Simulation summary

PBE+U run on double perovskite lanthanum cobalt manganite [P21/c, monoclinic] finished: magnetic moment = 0.60 Bohr magnetons per atom [experiment: saturation moment per atom 0.568 μB (powder, 5 K, vibrating-sample magnetometry at 5 T)]
r²SCAN run on barium phosphide Ba3P [P63/mcm, hexagonal], pressure: 2 GPa finished: volume change = -18.57 %
GGA-PBE run on Hf2MoNbO8 [Amm2] (remark: doubtful: the run may have ended in a false, metastable or unconverged electronic or spin state) finished: DOS within ~0.4 eV of EF = 0.612 states/eV per atom, maximum spin magnetic moment on a single atom = 0.000 Bohr magnetons
GGA-PBEsol run on SnZrSi2O8 [Immm, orthorhombic], -4.5% isotropic strain within the (001) plane finished: first-shell Zr bond distance (max.) = 2.101 Å, ε⊥ (normal to the (001) plane) = 0.963 %
PBE+D3(BJ) run on silver gold bromide AgAuBr2 [P3m1, trigonal] finished: formation energy = -0.17 eV per atom
r²SCAN+rVV10 run on TiSiC2 [P-4m2, tetragonal] (remark: without LO-TO splitting) finished: top zone-centre optical mode = 778 1/cm
GGA-PBEsol run on pyrite-type magnesium ditelluride, +1.5% isotropic strain within the (111) plane finished: strain energy per atom = 3.049 meV per atom, direction-averaged in-plane stress σip (positive for tension) = 1.127 GPa
MACE-MPA-0 (machine-learned potential) run on ordered Mg0.5Zn0.5O [R3m, rhombohedral] finished: formation energy = -2.16 eV per atom
GGA-PBEsol run on ordered Sc0.5In0.5N [P4/mmm, tetragonal] finished: effective mass of electrons = 0.09 m_e
GGA-PBEsol run on Ti2TaW3Al10 intermetallic [P4mm, tetragonal] finished: theoretical bandgap energy = 0.00 eV
RPBE run on zinc phosphide [Ia-3, cubic] (remark: doubtful: it includes the strain energy of another functional's geometry) finished: formation energy = -0.21 eV per atom [experiment: Zn3P2 (P42/nmc): formation enthalpy -0.33 eV/atom (298 K, thermochemical tables)]
GGA-PBEsol run on Hf3Ge3N8 [R3] (remark: doubtful: the cell is unstable against strain in DFT) finished: elastic modulus C11 = 96.33 GPa, elastic modulus C12 = 176.2 GPa, elastic modulus C13 = 133.1 GPa, elastic modulus C33 = 242.6 GPa, elastic modulus C44 = 21.84 GPa
GGA-PBEsol run on ordered CdSe0.75Te0.25 [Cm, monoclinic] finished: formation energy = -0.43 eV per atom
PET-OMat-S (machine-learned potential) run on GeHf2N4 [Pm, monoclinic] finished: bulk modulus = 121 GPa
LAK run on ordered Sn0.75Si0.25C [P-43m, cubic], +1.6% isotropic strain within the (001) plane finished: effective mass of electrons = 0.37 m_e
LDA run on SnGeSeTe [Pmm2, orthorhombic], +1.5% isotropic strain within the (001) plane (remark: without LO-TO splitting) finished: top zone-centre optical mode = 159 1/cm
PBE+U run on RuNiDy2O6 double perovskite finished: V/N = 11.5 Å³ per atom
rev-vdW-DF2 run on Mo2S2SeTe [P3m1] finished: theoretical bandgap energy = 0.37 eV
GGA-PBE run on Sr2CaMoO6 [I4/m] finished: V/N = 14.1 Å³ per atom [experiment: Sr2CaMoO6 (P21/c): volume 13.79 Å³/atom (diffraction)]
GGA-PBE run on hexagonal lanthana (remark: doubtful) finished: harmonic mean of the directional hole effective masses = 1.898 m_e
GFN1-xTB (tight binding) run on Ti9Nb intermetallic [P-6m2, hexagonal], pressure: 20 GPa finished: V/N = 15.4 Å³ per atom
GGA-PBEsol run on magnesium silver antimonide Mg6AgSb [Amm2, orthorhombic] finished: V/N = 21.5 Å³ per atom
vdW-DF-cx run on ordered Cd0.5Zn0.5O [P3m1, trigonal] finished: formation energy = -1.40 eV per atom
MACE-MPA-0 (machine-learned potential) run on InGa2AlO6 [Cm], -1% uniaxial strain along [001] finished: V/N = 11.4 Å³ per atom
GGA-PBEsol run on MnFe2Pd4Ni5 intermetallic [Pmm2, orthorhombic], +2.4% isotropic strain within the (100) plane finished: V/N = 12.5 Å³ per atom
GGA-PBEsol run on lanthanum yttrium aluminum oxide La3YAl4O12 [Im-3m, cubic], pressure: 12 GPa (remark: without LO-TO splitting) finished: top zone-centre optical mode = 819 1/cm
rev-vdW-DF2 run on h-boron nitride, uniaxially strained by -2% along [11-20] finished: strain energy per atom = 9.743 meV per atom, σ (uniaxial, tension positive) = -17.44 GPa
PW91 run on zirconium aluminum nitride Zr4AlN3 [P63/mmc, hexagonal] finished: DOS within ~0.4 eV of EF = 0.269 states/eV per atom
GGA-PBE run on BaMg2P2 [P-3m1] finished: lowest zone-centre optic mode frequency (negative when imaginary) = 100.2 1/cm, direction-averaged optical dielectric constant = 8.388
MACE-MPA-0+D3(BJ) (machine-learned potential) run on lutetium tantalate [P-421m, tetragonal] finished: energy relative to the Cmmm ordering = -40.83 meV per atom
vdW-DF2 run on hafnium copper germanide HfCuGe [I4/mmm, tetragonal] finished: DOS within ~0.2 eV of EF = 0.265 states/eV per atom
GFN1-xTB (tight binding) run on In6PAs4Sb [P3m1], -1.2% uniaxial strain along [0001] finished: V/N = 28.7 Å³ per atom